DFT results

Q: What does PET-OMat-S (machine-learned potential) give for Ga1 Mn2 V1 (P4/mmm)?
A: The mean atomic volume is 13 A^3/atom.
In the lab, Ga1 Mn2 V1 (Fm-3m) shows a volume of 14.15 Å³/atom (diffraction).

Q: What does r²SCAN give for hexagonal FeGe (P6/mmm) (-3% biaxial strain in the (10-10) plane)?
A: The electronic DOS in a window of about ±0.2 eV centered on the Fermi energy is 0.551 states/eV per atom, the spin polarisation of the electronic states near the Fermi level is -4.29 %, the highest spin magnetic moment among all atomic sites is 2.260 Bohr magnetons, the E_strained − E_unstrained is 21.51 meV per atom and the average in-plane stress (σ_xx + σ_yy)/2 (tensile > 0) is -8.322 GPa.
In the lab, unstrained FeGe (hexagonal, P6/mmm) shows an ordered moment of 1.7 μB (for Fe, neutron diffraction).

Q: What does GGA-PBEsol give for Na1 Rb5 S2 Te1 (P4/mmm)?
A: The B_0 is 13 GPa.

Q: What does PET-OMat-S (machine-learned potential) give for As2 B1 In2 N1 (Cm) (lattice parameters set to In2BNP2 values) (remark: without LO-TO splitting)?
A: The ω_max(Γ) is 997 1/cm.

Task: estimate the r2SCAN+rVV10 result for Au1 Ca1 Cu1 La1 (Amm2).
Answer: electronic DOS in a window of about ±0.2 eV centered on the Fermi energy 0.700 states/eV per atom and mean Fermi velocity ⟨v_F⟩ 4.156 10⁵ m/s

Task: estimate the r²SCAN result for Pb3 Sn1 Te4 (C2/m).
Answer: mean bond length between the Te site and its 6 nearest neighbours 3.248 Å

Q: What does HISS give for Cu7 V1 (Fm-3m)?
A: The mean atomic volume is 13 A^3/atom.

Task: estimate the r²SCAN result for Al4 Nb1 Ti1 (F-43m).
Answer: crystal density 4.364 g cm⁻³, average distance from each atom to its closest neighbor 2.701 Å, lattice parameter along the a axis 7.234 Å and mean bond length between the Ti site and its 16 nearest neighbours 3.032 Å

Q: What does DD-r2SCANH give for gallium(III) nitride (+1% equibiaxial strain in (11-20))?
A: The calculated minimum direct band gap is 3.502 eV.
Experiment gives unstrained GaN (wurtzite, P63mc) a band gap of 3.4 eV (at Γ).

Q: What does r²SCAN give for Ir1 Mn1 Nb1 Ru1 (F-43m)?
A: The lattice parameter along the a axis is 6.221 Å, the crystal density is 12.17 g cm⁻³, the average distance from each atom to its closest neighbor is 2.694 Å, the distance from iridium to the closest atom in its first coordination shell is 2.694 Å and the distance from iridium to the furthest atom in its first coordination sphere is 2.694 Å.

Q: What does r2SCAN+D3(BJ) give for 2H-tungsten(IV) selenide (+2.25% equibiaxial strain in (0001))?
A: The lattice parameter along the a axis is 3.373 Å, the c is 12.95 Å, the crystal density is 8.891 g cm⁻³, the average distance from each atom to its closest neighbor is 2.546 Å, the distance from selenium to the closest atom in its first coordination shell is 2.546 Å and the distance from selenium to the furthest atom in its first coordination sphere is 2.546 Å.
As measured, unstrained WSe2 (2H, P63/mmc) has a = 3.282, c = 12.937 Å. As measured, unstrained WSe2 (P63/mmc) has a density of 9.2 g/cm³.

Task: estimate the AM05 result for Ta3 Zr5 (P4/mmm).
Answer: mean atomic volume 20 A^3/atom

Q: What does HSE give for Ca4 Fe1 (Pm-3m)?
A: The B_0 is 20 GPa.

Task: estimate the GGA-PBEsol result for Ni1 Si3 V1 Zr1 (Amm2).
Answer: electronic DOS in a window of about ±0.2 eV centered on the Fermi energy 0.757 states/eV per atom, Voigt–Reuss–Hill shear modulus 67.92 GPa, Young's modulus E in the Hill approximation 177.4 GPa, ν_H 0.306, polycrystalline longitudinal sound velocity 6.617 km s⁻¹ and polycrystalline shear wave velocity 3.501 km s⁻¹

Task: estimate the GGA-PBEsol result for Al1 Cu1 Hg2 S4 (I-4) (remark: doubtful).
Answer: lattice thermal conductivity parallel to c (300 K) 1.268 W/m-K

Q: What does GGA-PBEsol give for Mg2 Se1 Te1 (R-3m)?
A: The elastic modulus C13 is 33.32 GPa, the elastic modulus C33 is 104.5 GPa, the elastic modulus C44 is 38.74 GPa, the ν_H is 0.231, the polycrystalline longitudinal sound velocity is 4.814 km s⁻¹ and the polycrystalline shear wave velocity is 2.847 km s⁻¹.

Task: estimate the r²SCAN result for Au3 K1 Na2 P2 (R-3m) (shear strain of +3% between the [1-100] and [0001] directions).
Answer: calculated bandgap 0.5 eV

Task: estimate the optB88-vdW result for Al5 Cu2 Ga1 La2 (Amm2).
Answer: electronic DOS in a window of about ±0.4 eV centered on the Fermi energy 0.316 states/eV per atom

Task: estimate the GGA-PBEsol result for Bi4 Ga4 Hg1 Te1 (R3m) (lattice parameters set to HgGa4Sb4Te values).
Answer: calculated bandgap 0.0 eV

Task: estimate the GGA-PBEsol result for Cu2Sn (P-3m1).
Answer: formation energy 0.1 eV/atom

Task: estimate the HSE result for Au1 Fr2 I6 Mo1 (Fm-3m).
Answer: mean atomic volume 40 A^3/atom

Task: estimate the GGA-PBEsol result for C1 Hf2 N2 Ti2 (Imm2).
Answer: calculated bandgap 0.0 eV

Q: What does SevenNet-l3i5 (machine-learned potential) give for Br2 Cl1 F4 I1 Rb4 (Amm2)?
A: The Voigt–Reuss–Hill shear modulus is 5.80 GPa, the Young's modulus E in the Hill approximation is 15.37 GPa, the ν_H is 0.326, the polycrystalline longitudinal sound velocity is 2.528 km s⁻¹, the polycrystalline shear wave velocity is 1.286 km s⁻¹ and the elastic-constant Debye temperature T_D is 139.3 K.

Task: estimate the MACE-MPA-0 (machine-learned potential) result for caesium silver bismuth chloride double perovskite (Fm-3m) (-2.4% equibiaxial strain in (001)).
Answer: mean atomic volume 33 A^3/atom
In the lab, unstrained Cs2AgBiCl6 (Fm-3m) shows a volume of 31.43 Å³/atom (293 K, diffraction).